Simulation summary

WMoS2Se2 [P-6m2, no. 187] (-4.5% biaxial strain in the (0001) plane, other dimensions held) was studied in PBE+D3(BJ), where its theoretical min. direct gap equals 1.255 eV. In experiments on WMoS2Se2 (alloy, P63/mmc), the optical gap is 1.74 eV (nanostructure, UV-Vis absorbance).
Within HSE06@PBE, Br2Cl3F3 [Cm, no. 8] is found to have a theoretical min. direct gap of 3.173 eV.
Within PBE, Ba2ZrPbO6 [P4/mmm, no. 123] (on the lattice of Ba2ZrTiO6) is found to have a theoretical min. direct gap of 1.491 eV.
Within GW (G0W0 from LDA), BaTiO3 [Amm2] is found to have a theoretical min. direct gap of 4.157 eV. As measured, BaTiO3 (tetragonal, P4mm) has a smallest direct gap of 3.05 eV (single crystal, 298 K, from k^2 extrapolation, optical absorption edge).
WMo3S8 [Pmm2, no. 25] was studied in GLLB-SC, where its theoretical min. direct gap equals 1.883 eV.
Within PBE, Cd5Se2Te3 [R3m, no. 160] (+1.12% shear strain between [1-100] and [11-20]) is found to have a theoretical min. direct gap of 0.174 eV.
Within LAK, SnSi7 [R3m] (+2% biaxial strain in the (0001) plane, other dimensions held) is found to have a theoretical min. direct gap of 0.785 eV.
Within HSE06, alpha-lithium metaaluminate [R-3m, no. 166] (+1.2% biaxial strain in the (0001) plane) is found to have a theoretical min. direct gap of 8.114 eV.
zinc metasilicate [R32, no. 155] was studied in PBE+D3(BJ), where its theoretical min. direct gap equals 3.386 eV.
Within HSE06@PBE, cubic caesium iodide is found to have a theoretical min. direct gap of 4.681 eV. As measured, it has a band gap of 6.2 eV.
Within LDA+U, KLaTi2O6 [Fm-3m, no. 225] is found to have a theoretical min. direct gap of 2.106 eV.
Ga2AlB3N6 [R3] (at 1.5 GPa) was studied in r2SCAN+rVV10, where its theoretical min. direct gap equals 2.348 eV.